DFT results

## RuAl2 [Fddd]
AM05 results
V/N: 13.7 Å3/atom

## Si2GeO6 [C2, no. 5], +1.5% [100] uniaxial strain, lateral dimensions fixed
DFT-PBE results
remark: doubtful
hole effective mass (harmonic mean over directions): 3.528 m0

## yttrium bismuth phosphide Y2BiP3 [P-6m2, no. 187]
RPBE results
remark: doubtful: it includes the strain energy of another functional's geometry
ΔH_f: -0.80 eV per atom

## WMoS4, sheet
rSCAN results
CBM depth below vacuum: 4.12 eV

## InGa2AsSb2 [P3m1, no. 156]
PET-OMat-S (machine-learned potential) results
V/N: 30.1 Å3/atom

## rocksalt AgCl [Fm-3m, no. 225]
revPBE results
theoretical min. direct gap: 3.301 eV
experiment: smallest direct gap = 5.1 eV (roughly, at an unstated temperature, from the absorption edge)

## GeTi3O8 [Pmmm, no. 47]
PW91 results
hole effective mass (harmonic mean over directions): 2.111 m0

## IrMoO5 [Amm2]
PET-OMat-S (machine-learned potential) results
V/N: 13.4 Å3/atom